First-principles data

| compound | symmetry | system | experiment | theory | remark | result |
|---|---|---|---|---|---|---|
| (1 1 0)-oriented TaCuZn2 surface | P4mm, no. 99 | 7.9 Å film | - | DFT-r2SCAN | - | workfunction 4.39 eV |
| CsSnBi | P63mc | (10-10) surface, 11.9 Å film | - | DFT-PBEsol | - | workfunction 3.04 eV |
| Mg3CdZn3O7 | Cm, no. 8 | neutral Va_O (site 1 of 7), 28-atom cell, from the pure elements | - | DFT-PBEsol | - | ΔEf 3.29 eV |
| (10-10)-oriented BaLaTe2 surface | R-3m, no. 166 | 5.4 Å film | - | DFT-r2SCAN | - | specific surface energy 0.67 J m⁻² |
| Ga3AlPAs3 | Pmm2, no. 25 | - | - | DFT-r2SCAN | - | calculated maximum gap around the Fermi energy 1.501 eV; calculated energy gap between occupied and unoccupied states 1.501 eV |
| Sn2SeSO10 | C2, no. 5 | - | - | DFT-PBEsol | - | incompressibility 57 GPa |
| AcCdPO | P4/nmm | - | - | DD-r2SCANH | - | calculated band-gap energy 2.16 eV |
| Fe4PtPd | F-43m | Mn substituting for Fe, 1 in 16 | - | DFT-PBEsol | - | a-axis length 6.654 Å; average bond length at the dopant site (6 nearest neighbors) 2.344 Å; lattice volume change on a per-atom basis 0.000 % |
| Sc2RuIrZn2 | Pm, no. 6 | - | - | DFT-PBEsol | - | mean atomic volume 15.5 Å3/atom |
| stannite CuZn2InS4 | I-42m, no. 121 | - | - | evGW0@PBEsol | - | calculated maximum gap around the Fermi energy 1.596 eV; calculated energy gap between occupied and unoccupied states 1.596 eV |
| Pd3Tl2S2 | R-3m | Cd substituting for Tl (8-fold site), 1 in 8 | - | DFT-HSE06 | - | density of states within about 0.4 eV of the Fermi energy 0.362 states/eV per atom |
| (1 0 0)-oriented SrTcO3 surface | C2/m, no. 12 | 6.1 Å film | - | HISS | - | calculated band-gap energy 2.29 eV |
| Cu2Ni3Ge2 | R-3m, no. 166 | neutral C_i, 28-atom cell | - | DFT-PBEsol | - | density of states within about 0.4 eV of the Fermi energy 0.441 states/eV per atom |
| Y4Rh2Au | R-3m, no. 166 | - | - | DFT-PBEsol | - | elastic tensor component C33 121.9 GPa; elastic tensor component C44 42.31 GPa; Poisson's ratio νH in the Hill approximation 0.349; polycrystalline longitudinal sound velocity 4.057 km s⁻¹; vt (polycrystal) 1.956 km s⁻¹; Debye temperature (elastic) 231.2 K |
| low-pressure Mg3BN3 | - | Au_B, 1 in 6 | - | MS-PBEl | - | M_tot per cell 2.001 Bohr magnetons; maximum atom-resolved spin moment 0.397 Bohr magnetons |
| Ba3CaPd2O6 | C2, no. 5 | - | - | DFT-r2SCAN | - | electron band mass 0.68 mₑ |
| Zn2SnSiP4 | I-4 | As substituting for P, 1 in 16 | - | DFT-HSE06 | - | calculated maximum gap around the Fermi energy 1.921 eV; calculated energy gap between occupied and unoccupied states 1.921 eV |
| Ti2ZnAl3 | - | (100) film, about 8 Å thick (on the ordered crystal's own axes), with In for the outermost Al | - | DFT-HSE06 | - | calculated band-gap energy 0.00 eV |
| Sn3As2Se6 | P-3, no. 147 | Ag_Sn (6-fold site), 1 in 9 | - | rev-vdW-DF2 | - | energy of substitution 0.66 eV |
| ZrTe | - | sheet | - | DFT-r2SCAN | - | a-axis length 3.795 Å; vertical height h between the lowest and highest atoms 4.303 Å |
| (10-11)-oriented Ti2N surface | P-31m, no. 162 | 12.9 Å film | - | DFT (LDA) | - | workfunction 3.24 eV |
| Hf5N4 | I4/m, no. 87 | - | - | DFT-r2SCAN | - | formation energy per atom -1.70 eV/atom |
| CsSnS3 | - | (110) film, about 7 Å thick | - | DFT-HSE06 | - | calculated minimum direct energy gap 3.115 eV |
| Na3HgF6 | R3 | In substituting for Hg, 1 in 4 | - | DFT-r2SCAN | doubtful: the average over energy may be far from the value at the Fermi level itself, and can even change the other way | density of states within about 0.4 eV of the Fermi energy 0.415 states/eV per atom |
| cubic Laves phase TaCr2 | - | Mo_Ta, 1 in 8 | - | DFT-r2SCAN | - | density of states within about 0.4 eV of the Fermi energy 1.020 states/eV per atom |
| (1 1 0)-oriented CaNiIn4 surface | Cmcm, no. 63 | 8.5 Å film | - | DFT (LDA) | - | density of states within about 0.2 eV of the Fermi energy 0.651 states/eV per atom |
| scheelite-type ScVO4 | I41/a | - | ScVO4 (I41/amd): optical gap 3.49 eV (77 K, lowest band of the luminescence excitation spectrum) | HISS | - | calculated maximum gap around the Fermi energy 4.943 eV; calculated energy gap between occupied and unoccupied states 4.943 eV |
| LaHg2Zn | Fm-3m, no. 225 | In_Zn, 1 in 8 | - | DFT-r2SCAN | - | a-axis length 7.300 Å; average bond length at the dopant site (8 nearest neighbors) 3.217 Å; lattice volume change on a per-atom basis 0.986 % |
| Hf3Si3N8 | C2, no. 5 | neutral Va_Si (site 2 of 2), 28-atom cell, from the pure elements | - | DFT-PBEsol | doubtful: the cell isn't fully relaxed | ΔEf 8.15 eV |
| RbAmCO5 | P6_3/mmc, no. 194 | - | - | PBEsol+U | doubtful | density of states within about 0.4 eV of the Fermi energy 0.034 states/eV per atom; degree of spin polarisation around EF 100 % |
| LaSe2 | C2/m, no. 12 | As_Se (4-fold site), 1 in 20 | - | MS0 | - | M_tot per cell 1 Bohr magnetons; maximum atom-resolved spin moment 0.319 Bohr magnetons |
| Ti3Ir2Si3 | Cmcm | neutral Ti vacancy (10-fold site), 48-atom cell | - | r2SCAN+SOC | - | density of states within about 0.4 eV of the Fermi energy 0.621 states/eV per atom |